DFT-r2SCAN predicts that trigonal ordered HfW0.5Mo1.5N3 [P3m1] has a unit-cell parameter a of 2.913 angstrom, a lattice constant c of 17.27 angstrom, a calculated density of 11.94 g/cm³, a ⟨d_NN⟩ of 2.201 angstrom, a shortest W–neighbor distance in the first coordination shell of 2.190 angstrom and a maximum distance from W to its first-shell neighbors of 2.200 angstrom. DFT-PBEsol gives anti-Ruddlesden-Popper Ba4Sb2O [I4/mmm] a unit-cell parameter a of 5.252 angstrom, a lattice constant c of 18.10 angstrom, a calculated density of 5.381 g/cm³ and a ⟨d_NN⟩ of 3.000 angstrom. Experimentally, it has a = 5.116, c = 17.946 Å (diffraction).